cubic BaF2 was studied in r2SCAN+rVV10, where its ΔHf equals -4.22 eV/atom. In experiments on it, the formation enthalpy is -286.9 kcal/mol (single crystal, 298 K). Within RPBE, the (10-12) surface of Sc2CoCuSn2 intermetallic (P3m1, No. 156) is found to have a DFT-RPBE adsorption energy E_ads of C of 1.79 eV. The (011) surface of indium telluride InTe2 (Cmcm, No. 63) was studied in r2SCAN+rVV10, where its WF equals 5.24 eV. Within HSE06, the rubidium copper oxide RbCuO2 (Cmcm, No. 63) is found to have a computed smallest direct band-gap energy Eg,dir of 3.46 eV, a computed SOC-corrected band gap of 3.05 eV, a mass density of 3.82 g cm⁻³ and an E_compound − E_competing phases of -36 meV atom⁻¹. Within PBEsol against the same mixture relaxed again, Sc6GeS5 (C2/m, No. 12) (compare: mixture) is found to have a ΔE vs. competing-phase mixture (PBEsol) of 9 meV atom⁻¹. Sc2ZrO5 (Pnma) was studied in HSE06, where its computed electronic band gap equals 4.59 eV. Within r2SCAN+rVV10, Tl2SnAs2O6 (R-3m, No. 166) is found to have a ΔHf of -1.39 eV/atom. CNSF5 (Pnma, No. 62) was studied in DD-r2SCANH, where its excess of the smallest direct bandgap over the fundamental bandgap at the DD-r2SCANH level equals 0.00 eV. The (001) surface of strontium ruthenium germanide SrRu2Ge2 (I4/mmm, No. 139) was studied in r²SCAN, where its r2SCAN Ead(H2O) equals -0.81 eV, its r2SCAN Ead(NH3) equals -0.68 eV and its adsorption energy of H2O relative to that of NH3 at the r²SCAN level equals -0.123 eV. Interstitial Fe in β-CdP2 (P43212) was studied in r²SCAN (remark: with the framework broken), where its interstitial iron binding energy equals -1.95 eV. The (105) surface of zirconium cobalt silicide ZrCo2Si2 (I4/mmm, No. 139) (spin polarization neglected) was studied in r²SCAN, where its surface energy σ equals 2.30 J/m2. LN-type ZnSnO3 was studied in r2SCAN+rVV10, where its compression modulus equals 199 GPa. Within r²SCAN, Hf4NbN5 (I4/m) is found to have a compression modulus of 287 GPa. The (010) surface of sodium thallium barium oxide NaTlBaO3 (Cc, No. 9) was studied in r²SCAN, where its surface energy σ equals 1.01 J/m2. Within r²SCAN, the (011) surface of terbium copper germanide Tb3Cu4Ge4 (Immm, No. 71) is found to have a surface energy σ of 1.37 J/m2. Ni3Pd (I4/mmm) was studied in r²SCAN, where its ΔHf equals 0.04 eV/atom. The (010) surface of palladium tin antimonide Pd3Sn2Sb (Cmcm, No. 63) was studied in RPBE, where its DFT-RPBE adsorption energy E_ads of H equals 0.07 eV. the lithium manganese iodide LiMnI4 (P2_1/c, No. 14) was studied in r2SCAN+rVV10, where its ΔHf equals -0.82 eV/atom. Within band alignment in G0W0 (on r2SCAN's bands), the (001) surface of Zn2GeSiN4 (P2_1, No. 4) is found to have a G0W0 ionization potential of 7.65 eV. Within r²SCAN, the (331) surface of ZrAu2Cd intermetallic (Fm-3m, No. 225) is found to have a surface energy σ of 1.31 J/m2. The (0001) surface of BaPd3Tl2 intermetallic (P6mm, No. 183) was studied in r²SCAN, where its surface energy σ equals 0.88 J/m2. Within r²SCAN, the (103) surface of ZrNb2 (I4/mmm) is found to have a WF of 4.45 eV. Within HSE06, NaZnAs (P4/nmm) is found to have a net magnetization of 0.00 Bohr magnetons per atom. Within RPBE, the (001) surface of Mn3Co4Al intermetallic (I4/mmm, No. 139) is found to have a DFT-RPBE adsorption energy E_ads of H of -0.42 eV, a DFT-RPBE adsorption energy E_ads of S of -2.565 eV and a hydrogen adsorption energy minus sulfur adsorption energy calculated with the RPBE functional of 2.14 eV. Bi2O2(SO3) (Aem2) was studied in derived from HSE06, and from the study of self-trapping (r2SCAN+rVV10, with the carrier's self-interaction removed), with any spin-orbit correction, where its computed Eg (incl. any SOC shift) − small electron polaron level depth equals 1.71 eV. Within r2SCAN, against HSE06's band edges, Pd on In's site in In3GaP4 (P-43m) is found to have a donor ionization energy of 1.46 eV, an acceptor CTL w.r.t. VBM of 0.64 eV and a deepest defect energy level (above the VBM or below the CBM, whichever is closer) of 0.64 eV. Within HSEsol, the barium silver oxide BaAg2O2 (I4_1/amd, No. 141) is found to have a net magnetization of 0.00 Bohr magnetons per atom. Within r2SCAN+rVV10, BaCu intermetallic (R-3m, No. 166) is found to have a mass density of 4.79 g cm⁻³, an E_compound − E_competing phases of -14 meV atom⁻¹, a cohesive energy Ec of 3.20 eV/atom and an electronic density of states at the Fermi level N(EF) of 0.52 per eV per atom. the cadmium beryllium selenide CdBeSe2 (P-4m2, No. 115) was studied in r2SCAN+rVV10 (remark: no self-trapped carrier was found), where its self-trapping energy of the hole polaron equals 0.00 eV. ICl (P2_1/c, No. 14) was studied in r2SCAN+rVV10, where its cell volume per atom equals 33.5 A^3/atom. In the lab, it shows a volume of 35.72 Å³/atom (diffraction). 3R-WS2 was studied in r2SCAN+D4, where its compression modulus equals 57 GPa. In the lab, WS2 (P63/mmc) shows a bulk modulus of 61 GPa. Within r²SCAN, the (100) surface of CaPtAl6 intermetallic (P4/mmm, No. 123) is found to have a surface energy σ of 1.21 J/m2.